Calculated properties

According to DFT-r2SCAN, hexagonal Zr5Sn3 [P6_3/mcm, no. 193] has a unit cell dimension a of 8.520 Å and a cell length c of 5.799 Å. When it is measured, a = 8.46, c = 5.78 Å (D8_8 type, single crystal, X-ray diffraction).
According to DFT-PBEsol, Gd-doped polar orthorhombic Hf0.5Zr0.5O2 (Pca2₁) with Gd on 6.25% of cation sites and charge-compensating vacancies on 1.56% of O sites (film orientation (111), -2% biaxial strain, Hf15Zr15Gd2O63 simulation cell, one quasi-random structure) (remark: not checked against measurements) has an a-axis length of 5.208 Å, a b-axis lattice constant of 5.022 Å and a cell length c of 5.069 Å.
At the r²SCAN+rVV10 level, zinc blende AlN with Ga on 50% of the cation sites (stress-free, one quasi-random Al24Ga24N48 cell) shows an a-axis length of 4.427 Å.
According to r²SCAN+rVV10, rutile TiO2 with 2 La for Ti and 1 O vacancy in 8 formula units (lowest arrangement found, (001) film at 0% biaxial strain, space group P1, the ideal rutile cell's axes a ≤ b) (remark: not checked against measurements; the rutile cell is partly reconstructed) has a unit-cell dimension a of 5.003 Å, a b-axis length of 5.064 Å, a unit-cell dimension c of 3.116 Å, a volume per formula unit of 38.43 Å^3 and a largest departure of a unit-cell angle from 90° of 11.9 °.
According to DFT-PBEsol, La–Al co-doped polar o-phase Hf0.5Zr0.5O2 (Pca2_1) with La on 6.25% and Al on 6.25% of cation sites, compensated by vacancies on 3.12% of O sites (zero external stress, random alloy modelled by one Hf14Zr14La2Al2O62 SQS) (remark: not checked against measurements; the polar phase is strongly distorted) has an a-axis length of 5.246 Å, a b-axis lattice constant of 5.056 Å and a cell length c of 5.094 Å.
According to DFT-r2SCAN, rock salt GaN with Er on 50% of the cation sites (stress-free, one quasi-random Ga24Er24N48 cell) (remark: not checked against measurements) has an a-axis length of 4.675 Å.
At the DFT (LDA) level, the rutile polymorph of TiO2 ((101) epilayer on RhO2 with no strain relaxation, P21/c structure, axes of the rutile prototype) (remark: not checked against measurements) shows a unit-cell dimension a of 4.574 Å, a b-axis length of 4.428 Å, a unit-cell dimension c of 2.930 Å, a volume per formula unit of 29.67 Å^3 and a largest departure of a unit-cell angle from 90° of 1.1 °.
According to DFT-r2SCAN, Lu-doped layered hexagonal Al0.67Sc0.33N (4.17% of cation sites, layers held flat) (zero external stress, random alloy modelled by one Al30Sc16Lu2N48 SQS) (remark: not checked against measurements) has an a-axis length of 3.456 Å and a cell length c of 4.328 Å.
At the DFT (LDA) level, Pca2₁ HfO2 with 6.25% Si on the cation sites (film orientation (001), -3% biaxial strain, Hf30Si2O64 simulation cell, one quasi-random structure) (remark: not checked against measurements) shows an a-axis length of 5.051 Å, a b-axis lattice constant of 4.800 Å and a cell length c of 5.093 Å.
At the DFT-PBEsol level, D0a MoNi3 (cell chosen so that a < b) shows a unit cell dimension a of 4.1782 Å, a cell length b of 4.9678 Å and a cell length c of 4.4061 Å. As measured, it has a = 4.228, b = 5.064, c = 4.448 Å (diffraction, on the paper's own axes).
According to DFT-r2SCAN, orthorhombic Ca2In [Pnma, no. 62] (b is the shortest and c the longest lattice vector) has a unit cell dimension a of 7.244 Å, a cell length b of 5.364 Å and a cell length c of 9.922 Å. Experiment gives Ca2In (Pnma) a = 7.275, b = 5.371, c = 9.99 Å (diffraction, on the paper's own axes).
At the r²SCAN+rVV10 level, rocksalt-structured Al0.83Sc0.17N with substitutional In at a cation fraction of 12.5% (zero external stress, random alloy modelled by one Al34Sc8In6N48 SQS) (remark: not checked against measurements) shows an a-axis length of 4.216 Å.
At the r²SCAN+rVV10 level, Ruddlesden-Popper Sr3Ti2O7 ((001) film clamped to the lattice of SrRuO3, space group I4/mmm, the ideal Ruddlesden-Popper cell's axes a ≤ b) (remark: not checked against measurements) shows a unit-cell dimension a of 3.910 Å, a b-axis length of 3.910 Å, a unit-cell dimension c of 20.228 Å, a volume per formula unit of 154.60 Å^3 and a mean interoctahedral B–X–B bond angle of 178.6 °.
At the DFT-r2SCAN level, rock salt Al0.75Sc0.25N whose anion sites are 12.5% O and whose cation sites are 4.17% vacant, the vacancies compensating the O (zero external stress, random alloy modelled by one Al34Sc12N42O6 SQS) (remark: not checked against measurements) shows an a-axis length of 4.171 Å.
According to DFT-PBEsol, polar orthorhombic (Pca21) ZrO2 with Al on 6.25% of the cation sites and compensating vacancies on 1.56% of the O sites ((111) film at +1% biaxial strain, one quasi-random Zr30Al2O63 cell) (remark: not checked against measurements) has an a-axis length of 5.269 Å, a b-axis lattice constant of 5.045 Å and a cell length c of 5.062 Å.
According to DFT-PBEsol, magnesium- and hafnium-codoped wurtzite Al0.75Sc0.25N, with 8.33% and 8.33% of cation sites occupied, respectively (zero external stress, random alloy modelled by one Al28Sc12Hf4Mg4N48 SQS) (remark: not checked against measurements) has an a-axis length of 3.307 Å and a cell length c of 4.961 Å.
According to DFT-PBEsol, layered hexagonal (held flat) GaN with Mg on 12.5% of the cation sites and compensating vacancies on 4.17% of the N sites (stress-free, one quasi-random Ga42Mg6N46 cell) (remark: not checked against measurements) has an a-axis length of 3.358 Å and a cell length c of 4.609 Å.
According to DFT (LDA), wz-GaN with a cation-site Gd concentration of 16.7% (film orientation (0001), +2% biaxial strain, Ga40Gd8N48 simulation cell, one quasi-random structure) (remark: not checked against measurements) has an a-axis length of 3.328 Å and a cell length c of 5.139 Å.
At the DFT-PBEsol level, C49 ZrSi2 shows a unit cell dimension a of 3.674 Å, a cell length b of 14.5726 Å and a cell length c of 3.6561 Å. Experimentally, it has a = 3.698, b = 14.761, c = 3.665 Å (X-ray powder diffraction, on the paper's own axes).
According to DFT-r2SCAN, tetragonal NaBi [P4/mmm, no. 123] (remark: without dispersion, so weakly bound layers or chains may lie too far apart; the lattice has imaginary phonons at 295 K in one or more functionals) has a unit cell dimension a of 3.404 Å and a cell length c of 4.877 Å. As measured, NaBi (P4/mmm) has a = 3.467, c = 4.82 Å (tetragonal).
At the DFT-r2SCAN level, rock-salt AlN co-doped with 12.5 at.% Ca and 12.5 at.% Ge (cation basis) (zero external stress, random alloy modelled by one Al36Ca6Ge6N48 SQS) (remark: not checked against measurements) shows an a-axis length of 4.177 Å.
According to DFT-r2SCAN, wz-ZnO with a cation-site Mg concentration of 8.33% (zero external stress, random alloy modelled by one Zn44Mg4O48 SQS) (remark: not checked against measurements) has an a-axis length of 3.238 Å and a cell length c of 5.204 Å.
At the r²SCAN+rVV10 level, a rutile cell of 8 TiO2 formula units with 1 Ti replaced with Mg and 1 O atom removed (lowest-energy ordering identified, epitaxial (110) film strained biaxially by +2%, P1, parent rutile axes with a ≤ b) (remark: not checked against measurements; for one orientation of the dopants) shows a unit-cell dimension a of 4.611 Å, a b-axis length of 4.624 Å, a unit-cell dimension c of 3.042 Å, a volume per formula unit of 32.43 Å^3 and a largest departure of a unit-cell angle from 90° of 0.3 °.
At the r²SCAN+rVV10 level, layered hexagonal (held flat) GaN with Zn on 12.5% of the cation sites and Ti on 12.5% of the cation sites (stress-free, one quasi-random Ga36Zn6Ti6N48 cell) (remark: not checked against measurements) shows an a-axis length of 3.331 Å and a cell length c of 4.647 Å.
According to r²SCAN+rVV10, wurtzite Al0.75Sc0.25N with B on 8.33% of the cation sites ((0001) film at -1% biaxial strain, one quasi-random Al32Sc12B4N48 cell) (remark: not checked against measurements) has an a-axis length of 3.174 Å and a cell length c of 5.005 Å.
At the DFT (LDA) level, Y-doped layered hexagonal GaN (25% of cation sites, layers held flat) (zero external stress, random alloy modelled by one Ga36Y12N48 SQS) (remark: not checked against measurements) shows an a-axis length of 3.455 Å and a cell length c of 4.695 Å.
At the r²SCAN+rVV10 level, rutile TiO2 with 1 Ga for Ti and 1 P for Ti in 8 formula units (lowest arrangement found, stress-free, space group Cm, the ideal rutile cell's axes a ≤ b) (remark: not checked against measurements; functionals give different space groups) shows a unit-cell dimension a of 4.569 Å, a b-axis length of 4.569 Å, a unit-cell dimension c of 2.902 Å, a volume per formula unit of 30.27 Å^3 and a largest departure of a unit-cell angle from 90° of 1.4 °.
At the DFT-HSE06 level, Al–Y co-doped polar o-phase Hf0.5Zr0.5O2 (Pca2_1) with Al on 3.12% and Y on 3.12% of cation sites, compensated by vacancies on 1.56% of O sites (zero external stress, random alloy modelled by one Hf15Zr15AlYO63 SQS) (remark: not checked against measurements) shows an a-axis length of 5.266 Å, a b-axis lattice constant of 5.053 Å and a cell length c of 5.088 Å.
At the r²SCAN+rVV10 level, TiO2 (anatase, 8 f.u.) with Be on 1 of the Ti sites and F on 2 of the O sites (lowest-energy configuration found, zero stress, space group P1, axes of the ideal anatase cell with a ≤ b) (remark: not checked against measurements) shows a unit-cell dimension a of 3.742 Å, a b-axis length of 3.819 Å, a unit-cell dimension c of 9.453 Å, a volume per formula unit of 33.77 Å^3 and a largest departure of a unit-cell angle from 90° of 0.6 °.
According to DFT-r2SCAN, layered hexagonal (held flat) Al0.67Sc0.33N with B on 16.7% of the cation sites (clamped to the wurtzite phase's (0001) plane at -2% biaxial strain, one quasi-random Al24Sc16B8N48 cell) (remark: not checked against measurements) has an a-axis length of 3.156 Å and a cell length c of 4.929 Å.
According to DFT-PBEsol, tetragonal CaRh2Ge2 [I4/mmm, no. 139] has a unit cell dimension a of 4.1169 Å and a cell length c of 10.3493 Å.
At the r²SCAN+rVV10 level, magnesium- and hafnium-codoped wurtzite AlN, with 16.7% and 16.7% of cation sites occupied, respectively (zero external stress, random alloy modelled by one Al32Mg8Hf8N48 SQS) (remark: not checked against measurements) shows an a-axis length of 3.236 Å and a cell length c of 5.032 Å.